Computed values

1. tetragonal BTO (P4mm, #99): r²SCANh atomic volume 13 A^3/atom; vs measured: volume 12.81 Å³/atom (298 K, diffraction)
2. LiFeMoO4Cl (P21/m, #11): r²SCAN+U average deinsertion voltage V_av (100% of Li removed) 3.40 V
3. CoFeReO6 (P42nm): r²SCAN+U degree of spin polarisation of a current flowing in the best direction 0.0 %, maximal altermagnetic spin-splitting energy 0.00 eV, average AM spin splitting 0.000 eV, energy by which the lowest altermagnetic ordering is favored over its best non-AM competitor -5.3 meV per magnetic atom
4. strontium chromium fluoride SrCrF4 (I4/mcm, #140): r2SCAN atomic volume 15 A^3/atom; vs measured: volume 14.64 Å³/atom (diffraction)